Q: What does PBEsol+D3(BJ) give for Se substituting for Cl in LiInAsCl (R3m) (1 in 7)?
A: The theoretical largest energy gap near the Fermi level is 0.947 eV and the theoretical energy gap between occupied and unoccupied states is 0.000 eV.

Q: What does HSE06@PBE give for hexagonal gallium(II) sulfide (GaS) (P6₃mc, No. 186)?
A: The theoretical direct gap Eg,dir is 2.647 eV.
In the lab, GaS (phase not stated) shows a smallest direct gap of 3.05 eV (single crystal, 77 K).

Q: What does GGA-PBEsol give for trigonal nickel(II) sulfide (NiS) (P3̄m1, No. 164)?
A: The a-axis lattice constant is 3.406 Å and the c is 5.078 Å.

Q: What does r²SCAN give for substitutional Te on the Se site (Te_Se) (3-fold site) in cubic GaNb₄Se₈ (F4̄3m, No. 216) (with 12.5% tellurium) (remark: doubtful)?
A: The average DOS within approximately ±0.4 eV of the Fermi level is 0.426 states/eV per atom.

Task: estimate the PBE+D3(BJ) result for a neutral S-on-W antisite in 2H-WSSe (P63mc) (24-atom cell) (remark: doubtful: the moment doesn't fit the electron count, so bands are partly filled on this k-mesh).
Answer: theoretical energy gap between occupied and unoccupied states 0.000 eV and theoretical largest energy gap near the Fermi level 0.305 eV
Experimentally, WSSe (P3m1) has an optical gap of 1.89 eV (film, 1 layer, 4 K, reflectance contrast and photoluminescence).

Task: estimate the GGA-PBE result for the (010) surface of WMo (Pmm2) (20.0 Å film).
Answer: average DOS within approximately ±0.2 eV of the Fermi level 0.636 states/eV per atom

Task: estimate the DFT-LDA result for the (100) surface of YVAl6 (I4mm) (6.0 Å film).
Answer: average DOS within approximately ±0.2 eV of the Fermi level 0.710 states/eV per atom

Q: What does GGA-PBEsol give for substitutional Te on the Sb site (Te_Sb) in orthorhombic Al₄As₃Sb (Pmm2, No. 25) (on 1 of 4 sublattice sites) (remark: doubtful)?
A: The total magnetic moment per cell is 0.084 μB and the maximum local spin moment is 0.001 μB.

Task: estimate the DFT-LDA result for the neutral As vacancy (V_As) (next to 4 Sc and 2 Th) in cubic ThSc₃As₄ (Pm3̄m, No. 221) (32-atom supercell, elemental reference states) (remark: doubtful: it includes the strain energy of another functional's geometry).
Answer: defect formation energy 3.5 eV

Q: What does PBE0@PBE give for a 2D sheet of monoclinic Hf₃S₄Se₂ (Cm, No. 8) (1 layer thick)?
A: The IP is 6.7 eV.

Task: estimate the MACE-MPA-0 (machine-learned potential) result for a 2D sheet of WRe₂S₃Se₃.
Answer: E_f -0.4 eV atom⁻¹

Q: What does r²SCAN give for a (110) slab of cubic boron antimonide (BSb) (F4̄3m, No. 216) (5.5 Å thick film)?
A: The surface formation energy is 1.3 J/m2.

Q: What does rVV10 give for a neutral Li interstitial in LaYH6O6 (P-6) (28-atom cell, from the pure elements) (remark: doubtful: it includes the strain energy of another functional's geometry)?
A: The defect formation energy is 0.6 eV.

Q: What does MACE-MPA-0 (machine-learned potential) give for tetragonal Al₅As₄Sb (I4̄m2, No. 119)?
A: The lowest zone-centre optic mode frequency (negative when imaginary) is 62.96 cm^-1.

Q: What does PBE+D3(BJ) give for La substituting for Zr in ZrTiSe4 (P2/m) (under +2.4% of biaxial strain in the (100) plane, 1 in 4)?
A: The a-axis lattice constant is 5.856 Å, the b-axis length is 3.700 Å, the c is 6.415 Å, the mean distance between the dopant and its 6 nearest neighbours is 2.893 Å and the per-atom volume change ΔV/V0 is -0.092 %.

Task: estimate the GGA-PBEsol result for orthorhombic Fe₂PtPd (Cmmm, No. 65).
Answer: average DOS within approximately ±0.4 eV of the Fermi level 0.756 states/eV per atom, electron spin polarization in an energy window around EF -43.16 %, G_Hill 98.31 GPa, isotropic Young's modulus in the Voigt–Reuss–Hill (VRH) scheme 255.9 GPa, maximum local spin moment 2.860 μB and Voigt-Reuss-Hill Poisson ratio ν_VRH 0.301

Task: estimate the HSE06@PBE result for AlOCl (Pmmn).
Answer: theoretical bandgap energy 7.4 eV

Task: estimate the GGA-PBE result for a (112̄0) slab of hexagonal TaNbN₂ (P6̄m2, No. 187) (4.5 Å thick film).
Answer: average DOS within approximately ±0.2 eV of the Fermi level 0.726 states/eV per atom

Task: estimate the GGA-PBEsol result for cubic SnGe (F4̄3m, No. 216).
Answer: V/N 29 Å³/atom

Q: What does HSE give for neutral Te on the Ga site (Te_Ga) (site 2 of 2) in defect chalcopyrite cadmium gallium telluride (35-atom simulation cell)?
A: The total magnetic moment per cell is 1 μB and the maximum local spin moment is 0.215 μB.

Q: What does HSE give for orthorhombic InGaAl₄P₆ (C222, No. 21)?
A: The theoretical bandgap energy is 2.3 eV.

Task: estimate the GGA-PBEsol result for the neutral Au vacancy (V_Au) (site 3 of 3) in rhombohedral Y₃Au₄ (R3̄, No. 148) (28-atom cell, Au-rich growth conditions).
Answer: defect formation energy 1.9 eV

Task: estimate the GGA-PBE result for a neutral Sb vacancy (site 2 of 2) in BaSrSb4O12 (P2/m) (36-atom cell, from the pure elements) (remark: doubtful).
Answer: defect formation energy 12.6 eV

Task: estimate the GGA-PBE result for ilmenite cadmium metastannate.
Answer: E_f -1.4 eV atom⁻¹

Task: estimate the PBE+D3(BJ) result for a 2D sheet of monoclinic HfZrS₄ (P2/m, No. 10) (2L).
Answer: IP 6.3 eV

Q: What does PBE0@PBE give for a 2D sheet of monoclinic GeSn₂S₃Se₃ (Cm, No. 8) (2L) (remark: doubtful)?
A: The IP is 6.5 eV.

Task: estimate the GGA-PBE result for tetragonal PdZnAl₄ (I422, No. 97).
Answer: a-axis lattice constant 6.237 Å, c 5.021 Å, mass per unit volume 4.756 g/cm^3, average distance from each atom to its closest neighbor 2.622 Å and minimum interatomic distance 2.510 Å

Task: estimate the GGA-PBEsol result for sulvanite-type copper vanadium selenide.
Answer: V/N 21 Å³/atom

Q: What does PBE+D3(BJ) give for neutral S on the Sb site (S_Sb) in triclinic BiSbS₃ (P1̄, No. 2) (30-atom simulation cell)?
A: The mean radial displacement of the defect's first coordination shell (positive outward) is 0.022 Å and the largest displacement magnitude among host-lattice atoms is 0.444 Å.

Task: estimate the GGA-PBE result for substitutional P on the Te site (P_Te) in tetragonal CuBiOTe (P4/nmm, No. 129) (on 1 of 8 sublattice sites) (remark: doubtful).
Answer: ΔE_sub 0.4 eV

Q: What does HSE give for a (112̄0) slab of trigonal Hg₂SSe (P3m1, No. 156) (8.5 Å thick film)?
A: The theoretical direct gap Eg,dir is 1.644 eV.

Q: What does GGA-PBE give for the (001) surface of IrPd2NiGe2 (P-4m2) (19.3 Å film)?
A: The average DOS within approximately ±0.2 eV of the Fermi level is 0.464 states/eV per atom.